Simulation summary

[PBE] (110)-oriented BC8 Ge surface, 4.9 Å thick hydrogen-passivated film: IP = 4.8 eV
[revTPSS] YIn3N4 (space group Pm-3m), Si substituting for N (next to 4 In and 2 Y), 1 in 16: density of states within about 0.4 eV of the Fermi energy = 0.183 states/eV per atom
[PBEsol] LaYO3 (space group P3m1), Zr substituting for Y, 16.7% Zr: cell length a = 3.770 Å, lattice constant c = 5.940 Å, average distance from the dopant site to its 4 nearest neighbors = 2.050 Å, lattice volume change on a per-atom basis = -0.295 %
[RPBE] rhombohedral indium gallium aluminum oxide InGaAl2O6 (space group R3, rhombohedral), neutral In on the Ga site (In_Ga), 40-atom cell, μi = μi(pure element) (remark: doubtful: it includes the strain energy of another functional's geometry): E_f = 1.4 eV
[HSE06] yttrium scandium nitride YScN2, (110) thin film, t_film ≈ 10 Å, surface ∥ parent {100}_cubic: conduction band minimum below the vacuum level = 2.6 eV
[WC] GaAlO3 (space group R-3), (0001) surface, 13.4 Å film (remark: doubtful: it includes the strain energy of another functional's geometry): surface energy per unit area = 1.3 J/m2
[LDA] (11-20)-oriented trigonal aluminum yttrium oxide AlYO3 surface (space group P3m1, trigonal), 6.6 Å thick film: conduction band minimum below the vacuum level = 1.8 eV
[LDA] vanadium silicide VSi2, (0001) thin film, roughly 11 angstroms thick (remark: doubtful): density of states within about 0.2 eV of the Fermi energy = 0.897 states/eV per atom
[PBE] (100)-oriented orthorhombic yttrium aluminum silicide Y2AlSi2 surface (space group Immm, orthorhombic), 10.2 Å thick film: average nearest-neighbour interatomic distance = 2.685 Å, slab thickness between the outermost nuclei = 8.242 Å, shortest interatomic distance = 2.416 Å
[PBEsol] monoclinic SiCO4 (space group P2_1, monoclinic): cell length a = 4.478 Å, b = 4.268 Å, lattice constant c = 6.211 Å
[PBEsol] orthorhombic Co2Pd intermetallic (space group Immm, orthorhombic), (100) slab, 5.2 Å thick film: average nearest-neighbour interatomic distance = 2.382 Å, slab thickness between the outermost nuclei = 3.989 Å, shortest interatomic distance = 2.326 Å
[r2SCAN+D3(BJ)] tetragonal Bi2OS2 (space group P4/nmm, tetragonal): calculated band-gap energy = 1.1 eV; vs expt.: band gap = 0.99 eV (tetragonal layered, CeOBiS2 type, powder, diffuse reflectance)